DFT results

## MgO₆Ta₂ (Pnma)
HSE06, of the electrons alone, at long wavelengths results
birefringence δ: 0.161
refraction index: 2.064
experiment: MgO6Ta2 (P42/mnm): refractive index = 2.07 (in the basal plane, direct focusing in a polarizing microscope)

## AsLiO₅Ti (Pnma)
HSE06, of the electrons alone, at long wavelengths results
birefringence δ: 0.117
refraction index: 1.850